evGW0@r2SCAN gives 1T-ZrS2 (space group P-3m1) a theoretical E_gap of 1.91 eV. Measurements on it find a band gap of 1.82 eV. HISS gives the (001) surface of MnCoPt2Ni2 (space group P2/m) (19.0 Å film) a theoretical E_gap of 0.00 eV. HSE12s predicts that a (10-11)-oriented film of W3Te4 (≈14-Å-thick layer) has a theoretical E_gap of 0.00 eV. HSE03 gives the (100) surface plane of tetragonal Ag2CuPS4 (space group I-4) (8.3 Å thick film) a theoretical E_gap of 2.28 eV. HSE06@PBE gives a 2D slab of monoclinic B2NAs (space group C2) (2-layer) a theoretical E_gap of 2.45 eV. HSE06 gives monoclinic AgHg2InSeS3 (space group Cm) a theoretical E_gap of 0.78 eV. PBEsol gives orthorhombic TaTi4Pt3 (space group Cmmm) a theoretical E_gap of 0.00 eV. HSE06 predicts that monoclinic Sc5Al3Ir4Co2Ni2 (space group Pm) has a theoretical E_gap of 0.00 eV. HSE06 gives hexagonal V2RhC (space group P6_3/mmc) a theoretical E_gap of 0.00 eV. HSEsol+SOC gives a (100)-oriented film of Sr4Sb2N (about 10 Å thick, orientation given in the ordered crystal's axes, with bismuth in place of the outermost antimony) a theoretical E_gap of 0.00 eV. HISS gives the (10-10) surface plane of hexagonal Sc3Ir2In3 (space group P-62m) (19.2 Å thick film) a theoretical E_gap of 0.00 eV. PBEsol predicts that the (001) surface plane of tetragonal Rb2HgGeSe4 (space group I-42m) (13.8 Å thick film) has a theoretical E_gap of 0.00 eV. HISS gives zinc-blende SnC (space group F-43m) a theoretical E_gap of 2.08 eV. PBEsol gives the (001) surface plane of monoclinic MgPd2Ag6 (space group C2/m) (12.0 Å thick film) a theoretical E_gap of 0.00 eV. HSE06 gives the (010) surface plane of roterbärite (CuPdBiSe3) (7.9 Å thick film) a theoretical E_gap of 0.93 eV. revPBE0 gives Cu4Si2Te3Se3 (space group P1) a theoretical E_gap of 1.88 eV. HSE06 gives BaCaGe (space group Pnma) a theoretical E_gap of 0.69 eV. LDA gives a 2D slab of monoclinic TaSnSSe3 (space group Pm) (4-layer) a theoretical E_gap of 0.00 eV. PBEsol gives the (11-20) surface plane of trigonal CaMg5As4 (space group P-3m1) (6.4 Å thick film) a theoretical E_gap of 0.59 eV. r2SCAN predicts that orthorhombic Zr5TiNbBi (space group Amm2) has a theoretical E_gap of 0.00 eV. HSE06 predicts that a (110) film of Hf3MoRu2 (about 11 Å thick, with Co for the outermost Ru) has a theoretical E_gap of 0.00 eV. HISS gives a 2D slab of monoclinic HfTiSe3Te (space group Pm) (2-layer) (remark: doubtful) a theoretical E_gap of 0.40 eV. r2SCAN gives the (100) surface plane of orthorhombic CrRu3 (space group Imm2) (8.0 Å thick film) a theoretical E_gap of 0.00 eV. HSE06 predicts that the (110) surface plane of tetragonal Ti4Ru5Ge (space group P4/mmm) (8.6 Å thick film) has a theoretical E_gap of 0.00 eV. r2SCAN predicts that hexagonal Y3PdAl3Si2 (space group P-62m) has a theoretical E_gap of 0.00 eV. HSE06 gives the (10-10) surface plane of hexagonal VRu3 (space group P6_3/mmc) (4.7 Å thick film) a theoretical E_gap of 0.00 eV. r2SCAN gives a (11-20)-oriented film of TiVC2 (about 7 Å thick, orientation given in the ordered crystal's axes, with tungsten in place of the outermost vanadium) a theoretical E_gap of 0.00 eV. HISS predicts that the (100) surface plane of orthorhombic BaZnO2 (space group Pna2_1) (9.5 Å thick film) has a theoretical E_gap of 3.26 eV. GW (G₀W₀@r2SCAN) predicts that a sheet of alpha-ZrNCl (space group Pmmn) (3 layers) has a theoretical E_gap of 3.07 eV. Experiment gives bulk ZrNCl (R-3m) a band gap of 2.5 eV. HSE12s predicts that the (100) surface plane of orthorhombic NiPS (space group Pca2_1) (10.9 Å thick film) has a theoretical E_gap of 0.00 eV. HSE06 gives Ga2B2As3Sb (space group P1) a theoretical E_gap of 0.44 eV. HISS+SOC predicts that a 2D slab of orthorhombic MgTeMoO6 (space group P2_12_12) (1L) has a theoretical E_gap of 4.85 eV.